First-principles data

Task: estimate the r2SCAN result for Ge₂SiC [P3m1, trigonal].
Answer: lattice constant a 3.558 Å and lattice constant c 6.021 Å

Q: What does PBE give for a neutral Al interstitial in hcp Al [P63/mmc] (48-atom cell) (remark: doubtful)?
A: The density of states within about 0.4 eV of the Fermi level is 0.432 states/eV per atom.

Task: estimate the r2SCAN result for a sulfur dopant on an arsenic site (SAs) in Nb₂AsP [Imm2, orthorhombic] (site fraction 1/9).
Answer: lattice constant a 3.373 Å, lattice constant b 3.407 Å, lattice constant c 11.60 Å, mean distance from the doped site to its 6 nearest neighbours 2.570 Å and change in volume per atom -0.648 %

Q: What does PET-OMAD-S (machine-learned potential) give for the (100) facet of C54 TiSi₂ [Fddd, orthorhombic] (7.1 Å thick)?
A: The surface energy is 2.27 J/m2.

Q: What does HSE06@PBE give for the (10-10) surface of wurtzite ZnO [P63mc] (5.7 Å film)?
A: The calculated band gap is 2.96 eV.
Measurements on bulk ZnO (P63mc) find a band gap of 3.3 eV (298 K).

Q: What does PBEsol give for a gallium dopant on a tin site (GaSn) (site 1 of 3) in Sn₃GeO₈ [P2, monoclinic] (site fraction 1/6)?
A: The substitution energy is 1.63 eV.

Q: What does PBEsol give for TeSe₅ [P1, triclinic]?
A: The lattice constant a is 4.072 Å, the lattice constant b is 6.628 Å and the lattice constant c is 6.654 Å.

Q: What does PBE give for Al₃In₃Au₂Co₂ [Pm, monoclinic]?
A: The lattice constant a is 5.386 Å, the lattice constant b is 4.332 Å, the lattice constant c is 7.732 Å, the density is 8.628 g/cm³, the mean distance to the nearest neighbour is 2.564 Å and the β of the conventional cell is 90.63 °.

Task: estimate the PBEsol result for a neutral missing silicon atom (VSi) in GeSiO₄ [P2₁, monoclinic] (simulation box of 24 atoms).
Answer: calculated widest gap near the Fermi level 1.849 eV and calculated gap between filled and empty levels 1.097 eV

Q: What does PBE+D3 give for a sheet of Sr2CuO2I2 [I4/mmm] (1 layer) (remark: doubtful)?
A: The density of states within about 0.2 eV of the Fermi level is 0.136 states/eV per atom.

Q: What does SevenNet-l3i5 (machine-learned potential) give for GaInZnTe₄ [I-4, tetragonal]?
A: The shear modulus (Hill average) is 15.18 GPa, the Young's modulus (Hill average) is 38.53 GPa, the elastic constant C11 is 42.14 GPa, the elastic constant C12 is 23.66 GPa, the elastic constant C13 is 20.34 GPa and the elastic constant C33 is 38.04 GPa.

Task: estimate the rev-vdW-DF2 result for an isolated sheet of SiH [P-3m1, trigonal] (1-layer-thick film).
Answer: ionization energy 5.30 eV

Q: What does HSE06@PBE give for 1T-GeI₂?
A: The calculated widest gap near the Fermi level is 2.611 eV and the calculated gap between filled and empty levels is 2.611 eV.
Measurements on it find a band gap of 2.59 eV (optical measurement).

Q: What does PET-OMat-S (machine-learned potential) give for Zr4Ni3PdSn4 [P-43m]?
A: The bulk modulus is 121 GPa.

Task: estimate the r2SCAN result for a cadmium dopant on an indium site (CdIn) in InNb₂C MAX phase (doped with 25% cadmium).
Answer: density of states within about 0.4 eV of the Fermi level 0.406 states/eV per atom

Task: estimate the PBEsol result for a neutral germanium-on-silicon antisite (GeSi) (site 2 of 3) in Ge₅Si₃ [P1, triclinic] (simulation box of 32 atoms).
Answer: calculated widest gap near the Fermi level 0.466 eV and calculated gap between filled and empty levels 0.466 eV

Task: estimate the mBJ result for neutral hydrogen at an interstitial site (Hᵢ) in ZnMgO₂ [P-4m2, tetragonal] (simulation box of 32 atoms).
Answer: calculated widest gap near the Fermi level 3.443 eV and calculated gap between filled and empty levels 0.000 eV
In the lab, Mg0.5Zn0.5O (alloy) shows a band gap of 4.5 eV (film, metastable solid solution).

Q: What does r2SCAN+rVV10 give for a sheet of H2FeO2 [P-3m1] (3 layers)?
A: The ionization energy is 1.24 eV.

Q: What does PBE give for a silver dopant on a zinc site (AgZn) (site 5 of 5) in Zn₅Mg₂O₇ [R3m, rhombohedral] (site fraction 1/15)?
A: The substitution energy is 3.76 eV.

Task: estimate the PBEsol result for FeNi2Al3 [P-3m1].
Answer: density of states within about 0.4 eV of the Fermi level 0.614 states/eV per atom, shear modulus (Hill average) 57.66 GPa, Young's modulus (Hill average) 156.2 GPa, highest zone-centre vibration of the computed cell 358.1 cm⁻¹, Drude plasma energy (mean over directions) 4.525 eV and Drude plasma energy (in the basal plane) 4.603 eV

Task: estimate the LDA result for the (001) facet of rock-salt ZrN [Fm-3m, cubic] (11.5 Å thick) (remark: doubtful: it includes the strain energy of another functional's geometry).
Answer: surface energy 1.93 J/m2

Q: What does HSE06 give for the (001) facet of diamond cubic Si (H-passivated thin film, t = 9.5 Å)?
A: The ionization energy is 5.52 eV.

Task: estimate the PBE result for a cobalt dopant on a nickel site (CoNi) in CuAl2-type NiTa₂ [I4/mcm, tetragonal] (site fraction 1/8).
Answer: density of states within about 0.4 eV of the Fermi level 0.908 states/eV per atom

Q: What does PBE give for the (100) surface of TaWSi4 [C2/m] (12.0 Å film)?
A: The work function is 4.37 eV.

Q: What does PBE give for a bismuth dopant on a silicon site (BiSi) (site 2 of 4) in GeSi₄C₅ [R3m, rhombohedral] (site fraction 1/16)?
A: The lattice constant a is 3.163 Å, the lattice constant c is 38.77 Å, the mean distance from the doped site to its 4 nearest neighbours is 2.178 Å and the change in volume per atom is 3.363 %.

Q: What does PBE give for a neutral N interstitial in AuSn4 [C2/c] (30-atom cell)?
A: The density of states within about 0.4 eV of the Fermi level is 0.398 states/eV per atom.

Task: estimate the LDA result for the (10-10) surface of Ag3In [P-3m1] (7.8 Å film).
Answer: surface energy 0.84 J/m2

Q: What does WC give for a (100)-oriented film of Mo₃Nb₂ (slab thickness ca. 13 Å, Miller indices {211} in the underlying cubic lattice, Ta substitution at the outermost Mo positions)?
A: The calculated band gap is 0.00 eV.

Task: estimate the MS2 result for GaInAl₃P₃As₂ [Pm, monoclinic] (remark: doubtful: it includes the strain energy of another functional's geometry).
Answer: energy of mixing from In4GaP3As2 and Al4GaP3As2 in the R3m structure 7.478 meV/atom

Task: estimate the PET-MAD-S 1.6 (machine-learned potential) result for ZrTe [P-6m2].
Answer: shear modulus (Hill average) 56.12 GPa, Young's modulus (Hill average) 139.7 GPa, elastic constant C11 132.6 GPa, elastic constant C12 53.66 GPa, elastic constant C13 68.75 GPa and elastic constant C33 190.6 GPa

Task: estimate the PBE result for a neutral missing chlorine atom (VCl) in beta-InCl (24-atom cell, Cl-rich growth conditions).
Answer: defect formation energy 2.91 eV

Q: What does LDA give for the (110) facet of B1 NaH (10.2 Å thick)?
A: The ionization energy is 4.10 eV.